Task: estimate the GGA-PBEsol result for Ti2Nb4NiRu5 (I4/mmm).
Answer: E_form -0.36 eV per atom

Task: estimate the GGA-PBEsol result for GeSi4 (C2/m).
Answer: mean atomic volume 20.5 A^3/atom

Task: estimate the PET-OMat-S (machine-learned potential) result for LaNiO4 (P-1) (+2% uniaxial strain along [001], other dimensions held) (remark: without LO-TO splitting).
Answer: highest phonon wavenumber at q = 0 (without LO–TO splitting) 819 cm⁻¹

Q: What does HSE give for barium strontium manganese oxide (Ba2SrMn2O8) (R-3m) (+0.75% biaxial strain in the (0001) plane)?
A: The cell parameter a is 5.729 Å, the length of lattice vector c is 20.95 Å, the density ρ is 5.022 g/cm3, the ⟨dNN⟩ is 1.876 Å, the shortest bond length from Ba to its first coordination sphere is 2.512 Å and the maximum first-shell bond length around barium is 2.936 Å.

Task: estimate the GGA-PBEsol result for beryllium oxide (BeO2) (Pa-3) (+2% biaxial strain in the (001) plane, other dimensions held) (remark: without LO-TO splitting).
Answer: highest phonon wavenumber at q = 0 (without LO–TO splitting) 918 cm⁻¹

Task: estimate the r²SCAN result for SrLa2ZrO6 (R3).
Answer: E_form -3.57 eV per atom

Task: estimate the SevenNet-l3i5 (machine-learned potential) result for lithium scandium platinum silicide (LiScPtSi) (F-43m).
Answer: E_form -0.84 eV per atom

Task: estimate the optB86b-vdW result for CuRhPt2Al4 (P4mm) (remark: doubtful: it includes the strain energy of another functional's geometry).
Answer: E_form -0.78 eV per atom

Task: estimate the GGA-PBEsol result for GaAl3SbAs3 (Pmm2) (remark: doubtful).
Answer: mh* (harmonic average over directions) 0.324 m0

Task: estimate the r2SCAN+D3(BJ)-ATM result for Bi2TlO4F (C2/m).
Answer: computed Eg (direct) 2.034 eV

Q: What does r2SCAN0 give for B20 RuGe (P213) (-3% uniaxial strain along [001]) (remark: doubtful)?
A: The computed Eg (direct) is 1.283 eV.
Measurements on unstrained RuGe (B20 cubic, P213) find a band gap of 0.15 eV (ceramic, electrical resistivity).

Q: What does HSE give for NbMo4Pt2Al intermetallic (P-4m2) (on the lattice of NbMo4Pt2Cu)?
A: The computed VBM–CBM gap is 0.00 eV.

Q: What does B3PW91 give for sinoite (Si2N2O)?
A: The computed Eg (direct) is 7.009 eV.

Q: What does rev-vdW-DF2 give for gamma′-GaSe (R-3m) (-1.5% biaxial strain in the (0001) plane)?
A: The mean atomic volume is 24.5 A^3/atom.
Measurements on unstrained GaSe (P63/mmc) find a volume of 24.13 Å³/atom (diffraction).

Task: estimate the GGA-PBEsol result for cesium lithium bismuth bromide (CsLi2BiBr6) (R-3) (+0.5% biaxial strain in the (10-10) plane).
Answer: mean atomic volume 36.0 A^3/atom

Task: estimate the OFR2 result for AgSn2 intermetallic (Fm-3m) (on the lattice of CuSn2) (remark: doubtful).
Answer: density of states within about 0.2 eV of the Fermi energy 0.427 states/eV per atom and mean Fermi velocity ⟨vF⟩ 11.39 10⁵ m/s